With DFT (PBEsol), we obtain for Y2ZnNi3 in R-3m, #166 a ΔEf of -0.39 eV/atom.
Calculations on NbPt2Ni in C2/m with r2SCAN+rVV10 yield a magnetization M of 0.21 μB/atom.
With HSE06 hybrid DFT, we obtain for SrPt5 in P6/mmm (+2.4% biaxial strain in the (10-10) plane) a volume of 19.1 Å³/atom. When unstrained SrPt5 (P6/mmm) is measured, the volume is 18.35 Å³/atom (diffraction).
With B3PW91, we obtain for Ca2PtH4 in I4/mmm a volume of 12.4 Å³/atom.
With rev-vdW-DF2, we obtain for ordered Ta1.5Nb0.5W in P4/mmm, #123 a softest optical mode frequency at q = 0 (negative if unstable) of 63.89 cm-1.
With r2SCAN+SOC, we obtain for LaInGaSn in Pmmm, #47 a ΔEf of -0.56 eV/atom.
Calculations on TiGeSi2O8 in Immm, #71 with SevenNet-l3i5 (machine-learned potential) yield a modulus of rigidity (Hill average) of 143.1 GPa, a modulus of elasticity (Hill average) of 356.2 GPa, a largest normal-mode wavenumber at the simulation cell's Brillouin-zone center of 860.6 cm-1, an excess enthalpy over a mechanical mixture of Cmmm GeSiO4 and Cmmm TiSiO4 of 20.37 meV/atom, a Poisson's ratio (Voigt–Reuss–Hill average) of 0.245 and an isotropic aggregate VP of 9.527 km s⁻¹.
With r2SCAN meta-GGA, we obtain for In4Sb3Bi in P-43m, #215 (+1.5% biaxial strain in the (001) plane) (remark: without LO-TO splitting) a highest-frequency Γ mode without LO–TO splitting of 166 cm-1.
With AM05, we obtain for ordered Sn0.5Ge0.5 in P-6m2, #187 a theoretical band gap of 0.00 eV.
Calculations on inverse Heusler Mn2RuSn in F-43m, #216 with DFT-LDA (remark: doubtful) yield a magnetization M of 0.51 μB/atom.
With r2SCAN+SOC, we obtain for LaMo2Si2C in P4/mmm, #123 a volume of 16.4 Å³/atom.
Calculations on Zr4Zn3AgIn4 in Imm2, #44 with r2SCAN meta-GGA yield a mass density of 7.903 g/cm³, a nearest-neighbor distance averaged over all atoms of 2.781 Å, an a of 4.591 Å, a lattice parameter b of 12.95 Å, a unit cell dimension c of 7.976 Å and an average distance d_avg from Ag to the 11 nearest atoms of 3.025 Å.
With DFT (PBEsol), we obtain for WPt8 in I4/mmm, #139 a ΔEf of -0.21 eV/atom.
Calculations on SiC in P3m1, #156 (-1.5% biaxial strain in the (11-20) plane) with PET-OMAD-S (machine-learned potential) (remark: without LO-TO splitting) yield a highest-frequency Γ mode without LO–TO splitting of 941 cm-1. When unstrained SiC (3C (zinc blende), F-43m) is measured, the highest zone-centre phonon is 797.5 cm⁻¹ (292 K, FTIR reflectance).
With DFT (PBEsol), we obtain for 1T-PtTe2 (+1% uniaxial strain along [11-20]) a volume of 24.3 Å³/atom. In experiments on unstrained PtTe2 (P-3m1), the volume is 24.43 Å³/atom (diffraction).
With mBJ, we obtain for InAl2NP2 in I-4m2, #119 (-3% uniaxial strain along [001]) a theoretical band gap of 1.31 eV.
Calculations on Ta3Al2 in P4/mbm, #127 with DFT (PBEsol) (remark: without LO-TO splitting) yield a highest-frequency Γ mode without LO–TO splitting of 490 cm-1.
With DFT-LDA, we obtain for AuCu2In in Pmmm, #47 (on the lattice of AuAg2In) a density of states within about 0.2 eV of the Fermi energy of 0.325 states/eV per atom and a mean Fermi velocity ⟨vF⟩ of 10.86 10⁵ m/s.
Calculations on Sr2CdSb2 in Cmc21, #36 (-0.5% uniaxial strain along [001]) with revM11 yield a theoretical lowest direct band-gap energy E_dir of 5.145 eV.
With TM, we obtain for ordered CaAs0.5P3.5 in P1, #1 a theoretical lowest direct band-gap energy E_dir of 0.866 eV.
Calculations on Cd2Mg2SeTe3 in R3m with r2SCAN meta-GGA yield a volume of 32.7 Å³/atom.
Calculations on La3CuN3 in P4/mmm, #123 with r2SCAN meta-GGA yield a density of states within about 0.2 eV of the Fermi energy of 0.203 states/eV per atom.
Calculations on TiPd2Zn in I4/mmm, #139 with DFT (PBEsol) yield a volume of 14.3 Å³/atom.
With HSE06 hybrid DFT, we obtain for ordered In0.8Ga0.2P in I-4, #82 (-4.5% uniaxial strain along [100]) a softest optical mode frequency at q = 0 (negative if unstable) of 81.21 cm-1.